Within PET-MAD-S 1.6 (machine-learned potential), a freestanding sheet of ordered In0.5Ga0.5Se is found to have a mean in-plane Young's modulus of the sheet of 59.67 N/m.
A neutral vacancy on the Si sublattice in silica (SiO2) (space group #74) (36-atom supercell, O-rich conditions) was studied in DFT (PBE) (remark: doubtful: the cell's symmetry or starting geometry may have kept it from a lower structure), where its formation energy equals 7.56 eV.
Within DFT (PBEsol), the (11-20) surface of Sn4GeSeTe4 (space group R3m) (6.5 Å film) is found to have a surface energy of 0.42 J/m2.
Within DFT (PBEsol), the (101) surface of PtCuAl4 (space group P4/mmm) (13.4 Å film) is found to have a mean distance to the nearest neighbour of 2.484 Å, a distance between the film's outermost nuclei of 11.34 Å and a shortest distance between two atoms of 2.445 Å.
Within PBE+D3(BJ), a freestanding sheet of BiSbSTe2 (space group #160) (2 layers thick) (remark: doubtful) is found to have an electron affinity of 3.97 eV.
Within DFT (PBEsol), a thin (010)-oriented layer of FeCoNi (roughly 9 angstroms thick, using the ordered phase's crystallographic axes, outermost iron atoms replaced by manganese) is found to have a work function of 4.69 eV.
RbO3Br (space group #160) was studied in WC, where its computed smallest direct gap equals 3.951 eV.
Ga2ScAlO6 (space group #8) was studied in DFT (PBE) (remark: doubtful), where its hole mass (harmonic mean over directions) equals 4.808 m_e.
Within HSE06@PBE, ordered KCl0.5Br0.5(11-20) (space group #166) (6.8 Å thick layer) is found to have an electron affinity of 1.42 eV.
A freestanding sheet of SnGeBi4Te8 (space group #12) (thickness 1 layer) was studied in r2SCAN+rVV10, where its computed band gap equals 0.91 eV.
A neutral Ge vacancy (next to 3 Si and 1 Sn) in SnGe5Si2 (space group P3m1) (32-atom cell, from the pure elements) was studied in SCAN, where its formation energy equals 1.62 eV.
ordered Zr0.5Ti0.5N(11-20) (space group #166) (9.4 Å thick layer) was studied in DFT (PBEsol) (remark: doubtful: it includes the strain energy of another functional's geometry), where its surface energy equals 2.76 J/m2.
Pd substituting for Ag in B11 TiAg (space group P4/nmm) (1 in 16) was studied in DFT (PBEsol), where its substitution energy equals -0.69 eV.
Ni6CuAl (space group P4/mmm) was studied in DFT (PBEsol), where its density of states within about 0.4 eV of the Fermi level equals 1.126 states/eV per atom, its spin polarisation near the Fermi level equals -32.86 % and its largest spin moment on one atom equals 0.411 μB.
body-centered cubic niobium(111) (6.7 Å thick layer) was studied in DFT (PBE), where its work function equals 3.59 eV. In experiments on it, the work function is 4.36 eV (bcc, single crystal, (111) face).
Within DFT-LDA, the (001) surface of Ti3CuAl2 (space group P2/m) (20.4 Å film) (remark: doubtful) is found to have a work function of 4.62 eV.
Within rigid-ion Morse (force field), Li2SiGeO5 (space group #9) is found to have a shear modulus (Hill average) of 35.81 GPa, a Young's modulus (Hill average) of 91.05 GPa, a highest zone-centre vibration of the computed cell of 1010 cm⁻¹, an energy of mixing from Li2Si2O5 and Li2Ge2O5 in the Ccc2 structure of 3.995 meV/atom, a Poisson's ratio (Hill average) of 0.272 and a longitudinal speed of sound in a polycrystal of 6.274 km/s.
AlBN2(010) (space group #8) (8.2 Å thick layer) was studied in SevenNet-0 (machine-learned potential), where its surface energy equals 1.29 J/m2.
Within DFT (PBEsol), Mn2CoNi(110) (space group #123) (8.1 Å thick layer) is found to have a net magnetic moment of 2.07 μB/atom.
Within DFT (PBEsol), Na4MnFeCl8 (space group #10) is found to have a largest spin moment on one atom of 4.325 μB.
Within DFT (PBE), the (001) surface of θ-Al2O3 (space group C2/m) (22.0 Å film) is found to have an ionization energy of 6.54 eV.
trigonal barium disilicide(11-20) (6.1 Å thick layer) was studied in DFT-LDA, where its computed band gap equals 0.00 eV. Measurements on bulk BaSi2 (Pnma) find a band gap of 1.3 eV.
Cd3SeTe2 (space group Imm2) was studied in bond-order (force field), where its volume equals 31.7 Å³/atom.
cubic scandium nitride(110) (8.0 Å thick layer) was studied in PET-MAD-S 1.6 (machine-learned potential), where its surface energy equals 3.14 J/m2.
InGa2As2Bi(11-20) (space group #156) (8.6 Å thick layer) was studied in DFT (PBEsol), where its electron affinity equals 3.91 eV.
Within DFT (PBE), MnZnF4 (space group Cmmm) (remark: doubtful) is found to have a computed widest gap near the Fermi level of 1.127 eV and a computed gap between filled and empty levels of 1.127 eV.
Within DFT (PBE), CsZnBP2O8 (space group #2) is found to have a computed band gap of 5.41 eV.
Within hybrid DFT (HSE06), the (100) facet of thorium oxyselenide (ThOSe) (space group #129) (10.0 Å thick layer) is found to have a computed band gap of 2.32 eV. When bulk ThOSe (P4/nmm) is measured, the band gap is 1.65 eV (single crystal, single-crystal optical absorption).
W-site In in a sheet of WSeTe (sublattice concentration 1/12) was studied in DFT (PBEsol), where its largest spin moment on one atom equals 0.078 μB.
Within HSE06@PBE, α-cadmium sulfate(100) (16.4 Å thick layer) is found to have a computed smallest direct gap of 4.944 eV.
ordered GeSe0.5Te0.5 (space group #11) was studied in r2SCAN+rVV10, where its mean spacing of the layers equals 5.713 Å.
The (111) facet of calcium chloride (CaCl2) (space group #225) (7.6 Å thick layer) was studied in SCAN, where its electron affinity equals 1.85 eV.